{"compound": "fcc nickel", "method": "DFT-PBEsol", "density of states within about 0.2 eV of the Fermi level [states/eV per atom]": 1.639, "mean Fermi velocity [10⁵ m/s]": 2.886, "spin polarisation near the Fermi level [%]": -79.87, "largest spin moment on one atom [μB]": 0.709, "experiment": "ordered moment = 0.6 μB (for Ni, reduced to saturation at 0 K)"}
{"compound": "Au4NI", "space_group": "I-4m2, No. 119", "system": "(1 0 0) surface plane, 14.4 Å thick", "method": "DFT-PBEsol", "work function [eV]": 4.4}
{"compound": "MgSn2O3", "space_group": "P21/m, No. 11", "system": "(0 1 0) surface plane, 4.0 Å thick", "method": "DFT-PBE", "mean distance to the nearest neighbour [Å]": 2.094, "distance between the film's outermost nuclei [Å]": 2.363, "shortest distance between two atoms [Å]": 2.048}
{"compound": "CoAg2Cu", "space_group": "C2/m, No. 12", "method": "SevenNet-0 (machine-learned potential)", "bulk modulus [GPa]": 112}
{"compound": "Heusler Ni2MnIn", "method": "PW91", "net moment [μB/atom]": 1.1, "experiment": "saturation moment per atom = 1.1 μB"}
{"compound": "B19 WIr", "system": "(1 0 0) surface plane, 6.7 Å thick", "method": "DFT-PBEsol", "surface energy [J/m2]": 3.1}
{"compound": "Hf6CN5", "space_group": "C2/m, No. 12", "system": "(1 0 0) surface plane, 20.3 Å thick", "method": "AM05", "density of states within about 0.2 eV of the Fermi level [states/eV per atom]": 0.255}
{"compound": "KBBF (KBe2BO3F2)", "space_group": "R32, No. 155", "system": "neutral K-site vacancy, 36-site supercell", "method": "DFT-PBEsol", "net spin moment of the cell [μB]": 0.999, "largest spin moment on one atom [μB]": 0.076}
{"compound": "ordered GaSe0.5S0.5", "space_group": "P63mc, No. 186", "system": "sheet, 4-layer", "method": "r²SCAN+D3(BJ)", "remark": "doubtful", "electron affinity [eV]": 3.6}
{"compound": "LaOI (lanthanum oxide iodide)", "space_group": "P4/nmm, No. 129", "method": "optB86b-vdW", "calculated band gap [eV]": 3.2, "experiment": "optical gap = 4.82 eV (powder, diffuse reflectance edge)"}
{"compound": "Mg2ZnSi3N6", "space_group": "Cm, No. 8", "method": "PBE+D3(BJ)", "mean distance from Zn to its 4 nearest neighbours [Å]": 1.995, "mean distance from Mg to its 4 nearest neighbours [Å]": 1.994}
{"compound": "ordered PtGe0.125Si0.875", "space_group": "Pm, No. 6", "method": "DFT-PBE", "mean distance from Pt to its 10 nearest neighbours [Å]": 2.709}
{"compound": "wurtzite aluminium nitride", "system": "Se dopant on a N site, +0.75% biaxial strain in the (0001) plane, 1/18 doping", "method": "rSCAN", "remark": "doubtful: it includes the strain energy of another functional's geometry", "substitution energy [eV]": 6.4}
{"compound": "MoSi3C4", "space_group": "P3m1, No. 156", "system": "neutral Si-site vacancy (site 3 of 3), 32-atom simulation cell, with respect to the elemental phases", "method": "DFT-PBEsol", "defect formation energy [eV]": 5.7}
{"compound": "ordered Hf0.25Zr0.75O2", "space_group": "P-42m, No. 111", "system": "neutral Zr-site vacancy (4-fold site), 24-site supercell", "method": "HSE06@PBE", "calculated widest gap near the Fermi level [eV]": 3.212, "calculated gap between filled and empty levels [eV]": 1.548, "net spin moment of the cell [μB]": 4, "largest spin moment on one atom [μB]": 0.409}
{"compound": "zinc-blende mercury(II) telluride", "method": "DFT-PBE", "volume [Å³/atom]": 37, "experiment": "volume = 33.50 Å³/atom (diffraction)"}
{"compound": "ordered Sc0.25In0.25Al0.5N", "space_group": "P3m1, No. 156", "method": "B3LYP", "calculated smallest direct gap [eV]": 3.174}
{"compound": "CeZrO2S2", "space_group": "R3m", "system": "sheet, 1 layer", "method": "DFT-PBE", "calculated band gap [eV]": 0.5}
{"compound": "cubic Laves phase NaPt2", "system": "Sr dopant on a Na site, site fraction 1/8", "method": "DFT-PBE", "remark": "doubtful", "substitution energy [eV]": -2.0}
{"compound": "α-molybdic anhydride", "space_group": "Pnma, No. 62", "system": "sheet, 1L", "method": "PBE0@PBE", "calculated band gap [eV]": 3.9, "experiment": "bulk MoO3 (orthorhombic alpha-MoO3, Pnma): band gap = 3.2 eV"}
{"compound": "Cs4SnTe4", "space_group": "P-43m, No. 215", "method": "PET-OMAD-S (machine-learned potential)", "shear modulus (Hill average) [GPa]": 4.74, "Young's modulus (Hill average) [GPa]": 12.19, "elastic constant C11 [GPa]": 18.97, "elastic constant C12 [GPa]": 4.68, "elastic constant C44 [GPa]": 3.59, "highest zone-centre vibration of the computed cell [cm⁻¹]": 179.2}
{"compound": "SbVN2Cl2", "space_group": "R3m, No. 160", "system": "sheet, 1L", "method": "PBE+D3(BJ)", "remark": "doubtful", "work function [eV]": 5.8}
{"compound": "Cu3Au-type Cu3Pt", "method": "revPBE", "shear modulus (Hill average) [GPa]": 48.95, "Young's modulus (Hill average) [GPa]": 132.8, "energy of mixing from Cu and Pt in the Fm-3m structure [meV/atom]": -131.7, "Poisson's ratio (Hill average)": 0.357, "longitudinal speed of sound in a polycrystal [km/s]": 4.269, "transverse speed of sound in a polycrystal [km/s]": 2.015}
{"compound": "m-zirconium(IV) oxide", "system": "(0 0 1) surface plane, 5.3 Å thick", "method": "DFT (LDA)", "electron affinity [eV]": 3.6, "experiment": "ZrO2 (phase not stated): electron affinity = 2.5 eV"}